Calculated properties

PET-OMAD-S (machine-learned potential) run on TaSi5CGe5 [P3m1, #156] finished: elastic constant C44 = 26.88 GPa, Poisson's ratio (Hill average) = 0.325, longitudinal speed of sound in a polycrystal = 5.094 km/s, transverse speed of sound in a polycrystal = 2.596 km/s, elastic Debye temperature = 322.6 K
WC run on Ag2SbAlSe4 [Ama2] (remark: doubtful: it includes the strain energy of another functional's geometry) finished: formation energy = -0.20 eV/atom
r2SCAN+rVV10 run on manganese tetraboride [Immm, #71], UUD spin structure finished: volume = 7.3 Å³/atom [measured: MnB4 (C2/m): volume = 7.33 Å³/atom (diffraction)]
rev-vdW-DF2 run on Ni2Se3 [R-3m], at 4.5 GPa finished: volume = 16.4 Å³/atom